Calculated properties

Formula & Space group & Method & Compression modulus [GPa] & lab value \\
\hline
ordered Sc₇Zr₀.₅Ti₀.₅ & Amm2 & DFT (r2SCAN) & 60 & - \\
Cu2HgSiTe3S & Cm & r2SCAN+rVV10 & 60 & - \\
chromium arsenide Cr₂As & P4/nmm & DFT (r2SCAN) & 83 & - \\
Sr₂Ag₃Au₂ intermetallic & C2/m & DFT (r2SCAN) & 59 & - \\
Fe₃Ni₂O₂₄P₆Ti & R3 & r2SCAN+U & 132 & - \\
Nb₄W₃Rh intermetallic & Pmmm & DFT (r2SCAN) & 240 & - \\
ScNi2In2 & P-3m1 & DFT (r2SCAN) & 108 & - \\
ordered Mg₀.₅Zn₀.₅S & Pna2₁ & DFT (r2SCAN) & 68 & - \\
Cl₂OPd₂ & I4₁/amd & DFT (r2SCAN) & 55 & - \\
V4Mn3Ir & Pmmm & DFT (r2SCAN) & 126 & - \\
calcium indium ruthenium oxide Ca₂InRuO₆ & C2/m & DFT (r2SCAN) & 165 & - \\
Co₅Ni₇ intermetallic & Cmmm & DFT (r2SCAN) & 223 & - \\
W4SiB & P4/mcc & DFT (r2SCAN) & 319 & - \\
ScAlF6 & R-3 & DFT (r2SCAN) & 21 & - \\
VW₆Mo intermetallic & Cmmm & DFT (r2SCAN) & 300 & - \\
tantalum molybdenum silicide TaMoSi & P6̄2m & DFT (r2SCAN) & 244 & - \\
TiCr₂Ni₉ intermetallic & P4/mmm & DFT (r2SCAN) & 201 & - \\
westerveldite (AsFe) & - & DFT (r2SCAN) & 95 & bulk modulus = 113.5 GPa (orthorhombic MnP-type, powder, 300 K, x-ray diffraction in diamond anvil cell) \\
RbSbTeO6 & P312 & DFT (r2SCAN) & 57 & - \\
lead cerium vanadium oxide PbCeV₂O₈ & I4̄m2 & DFT (r2SCAN) & 112 & - \\
scandium nickel aluminum nitride ScNiAlN & P4/nmm & DFT (r2SCAN) & 153 & - \\
BaIn₃Ga intermetallic & I4mm & DFT (r2SCAN) & 43 & - \\
Ti₂Ga intermetallic & Cmcm & DFT (r2SCAN) & 114 & - \\
palladium aluminum germanide Pd₆AlGe & P4/mmm & DFT (r2SCAN) & 179 & - \\
gallium rhodium oxide GaRhO₃ & Cmc2₁ & r2SCAN+rVV10 & 115 & - \\
Ni6CuZn & P-6m2 & DFT (r2SCAN) & 197 & - \\
Nb6Al7 & R-3m & DFT (r2SCAN) & 157 & - \\
rock salt BiTm & - & r2SCAN+rVV10 & 64 & - \\
BaSr2In4 & Immm & DFT (r2SCAN) & 29 & - \\
rhodium boride RhB & P6₃/mmc & DFT (r2SCAN) & 295 & - \\
PdRh2Te6 & P-31m & r2SCAN+rVV10 & 61 & - \\
CsCl-type CaTl & Pm3̄m & DFT (r2SCAN) & 37 & - \\